Simulation summary

ZnAlAsSe [R3m] by HSE06 hybrid DFT => calculated electronic band gap 2.4 eV
SrNd<sub>2</sub>Al<sub>2</sub>O<sub>7</sub> [I4/mmm, #139] by HSE06 hybrid DFT (remark: 4f levels left out) => calculated electronic band gap 4.8 eV
FeAl<sub>31</sub>O<sub>48</sub> [R3, #146] by HSE06 hybrid DFT => calculated electronic band gap 4.2 eV
BaPtBi<sub>2</sub> [P4/nmm, #129] by r2SCAN+rVV10 => calculated electronic band gap 0.0 eV
La<sub>2</sub>Mo<sub>3</sub>O<sub>12</sub> [C2/c, #15] by HSE06 hybrid DFT => calculated electronic band gap 5.3 eV; vs measured: band gap = 3.6 eV (crystalline La2Mo3O12 with isolated MoO4 tetrahedra, powder, diffuse reflectance)
Ca<sub>2</sub>LaAg<sub>3</sub> [Cmmm, #65] by r2SCAN meta-GGA => calculated electronic band gap 0.0 eV
Cs<sub>2</sub>TeSe<sub>4</sub> [C2/m, #12] by HSE06 with spin-orbit coupling => calculated electronic band gap 1.6 eV
Ca<sub>2</sub>Eu<sub>2</sub>In<sub>2</sub>N [I4<sub>1</sub>/amd, #141] by r2SCAN meta-GGA => calculated electronic band gap 0.0 eV
Nd<sub>3</sub>NS<sub>3</sub> [Pnma, #62], start: r²SCAN by GW (G₀W₀@r2SCAN) (remark: 4f levels left out) => calculated electronic band gap 2.5 eV
MgAs2O6 [P-31m] by QSGW => calculated electronic band gap 7.6 eV
InB3O6 [R3] by HSE06 hybrid DFT => calculated electronic band gap 3.7 eV
SiTeS [C2/m, #12] by DD-RSH-CAM with spin-orbit coupling => calculated electronic band gap 2.8 eV
HfTi<sub>7</sub>V<sub>16</sub>O<sub>56</sub> [R-3, #148] by HSE06 hybrid DFT => calculated electronic band gap 3.5 eV
LaNiB<sub>3</sub>O<sub>7</sub> [Cmme, #67] by HSE06 hybrid DFT => calculated electronic band gap 5.1 eV
CuGaTeS [I2<sub>1</sub>2<sub>1</sub>2<sub>1</sub>, #24] by HSE06 hybrid DFT => calculated electronic band gap 1.4 eV
Ba<sub>7</sub>MgW<sub>8</sub>N<sub>24</sub> [P1, #1] by HSE06 hybrid DFT => calculated electronic band gap 2.2 eV